Calculated properties

CdSnI4 (R-3m) was studied in HSE06+D3, where its V/N equals 36.3 A^3/atom.

Co₂FeY₂ (Cmce) was studied in r²SCAN, where its V/N equals 18.1 A^3/atom.

Within r²SCAN, InPt₂Y₂ (P4/mbm) is found to have a V/N of 22.0 A^3/atom.

Within r2SCAN+U, Cu₂SrO₂ (I4₁/amd) is found to have a V/N of 14.5 A^3/atom.

Within r²SCAN, Sr₄OF₆ (P4₂/nmc) is found to have a V/N of 17.6 A^3/atom.

Mg₆ScY (P4/mmm) was studied in r²SCAN, where its V/N equals 23.6 A^3/atom.

Within r2SCAN+rVV10, HgNd₄Te₃ (Cmmm) is found to have a V/N of 31.6 A^3/atom.

Within r2SCAN0, K2NiF4-type barium orthoplumbate is found to have a V/N of 17.3 A^3/atom. Experimentally, it has a volume of 17.53 Å³/atom (diffraction).

laihunite (Fe₃Si₂O₈) was studied in r²SCAN, where its V/N equals 10.9 A^3/atom.

In2Se3 (Cc) was studied in r2SCAN+rVV10, where its V/N equals 29.1 A^3/atom. In experiments on In2Se3 (R-3m), the volume is 27.85 Å³/atom (diffraction).

TiGeSi (Fdd2) was studied in r²SCAN, where its V/N equals 14.9 A^3/atom.

Within r²SCAN, Ga₄PtTb₂Si₂ (I4/mmm) is found to have a V/N of 19.1 A^3/atom.

Within r²SCAN, Zn₃MgO₄ (Pmn2₁) is found to have a V/N of 11.8 A^3/atom.

Ca₆N₃I₂Br (P-3m1) was studied in r²SCAN, where its V/N equals 22.0 A^3/atom.

GaNi₇As₂ (I4/mmm) was studied in r²SCAN, where its V/N equals 12.3 A^3/atom.

V₂Ta₂C₃ (C2/m) was studied in r²SCAN, where its V/N equals 11.3 A^3/atom.